Computed values

At the optB86b-vdW level, CHPO (P3m1) shows a ΔEf of -0.64 eV per atom.
At the DFT-r2SCAN level, K2PbH2S3 (P1, no. 1) shows a ΔEf of -0.83 eV per atom.
According to r2SCAN+U, nickel cobalt fluoride (NiCoF6) (P-1, no. 2) has a ΔEf of -1.99 eV per atom.
At the DFT-r2SCAN level, barium gold oxide (Ba3Au2O6) (Pmmm, no. 47) shows a ΔEf of -1.83 eV per atom.
According to r2SCAN+rVV10, Sr2BeN2 (I4/mmm) has a ΔEf of -1.03 eV per atom.
According to r2SCAN+rVV10, WOTeCl6 (C2) has a ΔEf of -1.12 eV per atom.
According to DFT-r2SCAN, KZn2(BO3)Cl2 (R32) has a ΔEf of -2.04 eV per atom.
At the r2SCAN+rVV10 level, gamma-manganese sulfide (P6_3mc, no. 186) shows a ΔEf of -1.10 eV per atom. In the lab, MnS (alabandite, Fm-3m) shows a formation enthalpy of -49 kcal/mol (298 K).
According to r2SCAN+rVV10, lanthanum diiodide (LaI2) (I4/mmm, no. 139) has a ΔEf of -1.65 eV per atom.
At the r2SCAN+rVV10 level, PtPb (P63/mmc) shows a ΔEf of -0.28 eV per atom. As measured, it has a formation enthalpy of -69.39 kJ/mol (high-temperature direct synthesis calorimetry).
At the DFT-PBE level, Zr3Ru2Pd intermetallic (P-3m1, no. 164) shows a ΔEf of -0.60 eV per atom.
At the DFT-PBE level, TcBe3 intermetallic (Pm-3m, no. 221) shows a ΔEf of -0.25 eV per atom.
According to DFT-r2SCAN, Y5Rh3 intermetallic (P6_3/mcm, no. 193) has a ΔEf of -0.70 eV per atom.
At the DFT-r2SCAN level, NaMgPt (F-43m) shows a ΔEf of -0.22 eV per atom.
According to DFT-r2SCAN, cesium nickel phosphide (Cs2NiP2) (Cmcm, no. 63) has a ΔEf of -0.59 eV per atom.
According to DFT-r2SCAN, Ra3Hg2 intermetallic (P4/mbm, no. 127) has a ΔEf of -0.38 eV per atom.
At the r2SCAN+rVV10 level, Sc2BCl2 (P-3m1) shows a ΔEf of -1.57 eV per atom.
According to DFT-PBEsol, Ca2PbCl6 (Pnnm) has a ΔEf of -2.03 eV per atom.
According to DFT-r2SCAN, Bi2Sb2Te3 (R-3m) has a ΔEf of -0.18 eV per atom.
According to DFT-r2SCAN, lanthanum iridium arsenide (LaIrAs) (I4_1md, no. 109) has a ΔEf of -1.18 eV per atom.
According to r2SCAN+rVV10, praseodymium rhodium iridium boride (PrRh2IrB2) (Cccm, no. 66) has a ΔEf of -0.71 eV per atom.
At the r2SCAN+rVV10 level, sodium titanium oxide (Na2TiO3) (C2/c, no. 15) shows a ΔEf of -2.70 eV per atom. Experimentally, Na2TiO3 (phase not stated) has a formation enthalpy of -2.7486 eV/atom (298 K).
At the DFT-r2SCAN level, LaThB2N2 (C2/m) shows a ΔEf of -1.30 eV per atom.
According to DFT-r2SCAN, SrCdAsH (P3m1) has a ΔEf of -0.74 eV per atom.
According to DFT-r2SCAN, yttrium ruthenium germanide (YRuGe) (P4/nmm, no. 129) has a ΔEf of -0.76 eV per atom.
At the HSE06+D3 level, KGeIO6 (P312, no. 149) shows a ΔEf of -1.11 eV per atom.
According to r2SCAN+rVV10, potassium hexahydroxoplumbate(IV) (K2Pb(OH)6) (R-3, no. 148) has a ΔEf of -1.31 eV per atom.
According to DFT-r2SCAN, strontium ruthenium lead hydride (SrRuPbH6) (F-43m, no. 216) has a ΔEf of -0.32 eV per atom.
According to DFT-HSE06, BeGeN2 (Pm, no. 6) has a ΔEf of -0.69 eV per atom.
At the DFT-PBE level, LaSn2 (Cmmm) shows a ΔEf of -0.67 eV per atom.
According to r2SCAN+rVV10, PbGeClF3 (P3m1, no. 156) has a ΔEf of -2.09 eV per atom.
At the DFT-PBEsol level, SrPoF6 (R-3) shows a ΔEf of -2.80 eV per atom.